| compound | space group | system | theory | remark | enthalpy of formation [eV per atom] | measured |
|---|---|---|---|---|---|---|
| Fe<sub>6</sub>SnPb<sub>2</sub>Si<sub>3</sub> | P3m1, no. 156 | - | GGA-PBEsol | - | -0.04 | - |
| TaNbMo2 | P2/m | - | SevenNet-l3i5 (machine-learned potential) | - | -0.12 | - |
| In<sub>2</sub>SeS | R3m, no. 160 | - | PBE+D3 | - | -0.58 | - |
| Pt2Hg3Sn | R3m | - | optB88-vdW | - | -0.01 | - |
| In<sub>4</sub>GaSb<sub>3</sub>P<sub>2</sub> | Imm2, no. 44 | - | PBE+D3(BJ) | doubtful: it includes the strain energy of another functional's geometry | -0.11 | - |
| HfZrCrN<sub>3</sub> | P3m1, no. 156 | - | r2SCAN+rVV10 | doubtful: it includes the strain energy of another functional's geometry | -1.65 | - |
| Nb<sub>4</sub>C<sub>3</sub>N | Pm-3m, no. 221 | - | GGA-PBEsol | - | -0.78 | - |
| BaHgOSe | Pm, no. 6 | - | GGA-PBE | - | -1.28 | - |
| Sn3SiC4 | Amm2 | Ima2 order | vdW-DF-cx | doubtful: it includes the strain energy of another functional's geometry | 0.65 | - |
| Ba<sub>2</sub>HgO<sub>3</sub> | C2/c, no. 15 | - | GGA-PBE | - | -2.01 | - |
| HfMoN<sub>2</sub> | P-6m2, no. 187 | - | PET-OMAD-S (machine-learned potential) | - | -1.08 | - |
| L12 FePd<sub>3</sub> | - | - | PET-OMat-S (machine-learned potential) | - | -0.11 | formation enthalpy -63.99 kJ/mol (high-temperature direct synthesis calorimetry) |
| linnaeite (Co<sub>3</sub>S<sub>4</sub>) | - | - | GGA-PBE | - | -0.53 | formation enthalpy -359.2 kJ/mol (298 K) |
| Zn<sub>4</sub>SeTe<sub>3</sub> | P3m1, no. 156 | - | PET-OMAD-S (machine-learned potential) | - | -0.45 | - |
| PbSnSTe | P4/mmm, no. 123 | - | PW91 | - | -0.33 | - |
| LaScAl<sub>2</sub>O<sub>6</sub> | Fm-3m, no. 225 | - | SevenNet-l3i5 (machine-learned potential) | - | -3.06 | - |